Computed values

| Formula | Symmetry | System | Functional | Result | experiment |
|---|---|---|---|---|---|
| CaIn2SnN4 | I-42m | - | DFT (r2SCAN) | total magnetic moment per atom 0.00 Bohr magnetons per atom | - |
| Ba3V2O7 | I4/mmm | - | hybrid DFT (HSE06) | bulk modulus calculated with the HSE06 hybrid functional 111 GPa; elastic shear modulus μ at the HSE06 level 63 GPa; HSE06 Young's modulus 159 GPa | - |
| KAs | P212121 | - | DFT (r2SCAN) | total magnetic moment per atom 0.00 Bohr magnetons per atom | - |
| YMnB4 | Pbam | - | DFT (r2SCAN) | total magnetic moment per atom 0.00 Bohr magnetons per atom | - |
| CdPo (cadmium polonide) | F-43m | - | hybrid DFT (HSE06) | calculated smallest valence-to-conduction band separation at the same k-point 0.18 eV | - |
| RbKS | Pnma | (100) surface | DFT (r2SCAN) | ionization potential 2.64 eV | - |
| alpha-lanthanum metaborate | - | - | DFT (r2SCAN) | calculated band gap Eg 5.43 eV | - |
| ThCN | C2/m | - | DFT (r2SCAN) | formation energy per atom -1.14 eV atom⁻¹ | - |
| Ti4Ni2As3 | Amm2 | (102) surface, no spin | DFT (r2SCAN) | surface energy γ 1.60 J/m2 | - |
| HfZrO4 (HZO) | P21/c | - | DFT (r2SCAN) | total magnetic moment per atom 0.00 Bohr magnetons per atom | - |
| Ag3Ga(PO4)2 | C2/m | - | DFT (r2SCAN) | formation energy per atom -1.68 eV atom⁻¹ | - |
| Co2P | P-6 | - | DFT (r2SCAN) | average volume per atom 10.6 Å^3/atom | Co2P (Pnma): volume = 10.92 Å³/atom (diffraction) |
| melilite-type Ca2CoSi2O7 | - | - | r2SCAN+U | formation energy per atom -3.00 eV atom⁻¹ | - |
| pyrite-type osmium disulfide(100) | Pa-3 | - | DFT (r2SCAN) | ionization potential 5.07 eV | - |
| PdSe4S2I2 | P-1 | - | optB86b-vdW | average volume per atom 27.6 Å^3/atom | - |
| LaFeCo | Imma | - | DFT (r2SCAN) | formation energy per atom 0.14 eV atom⁻¹ | - |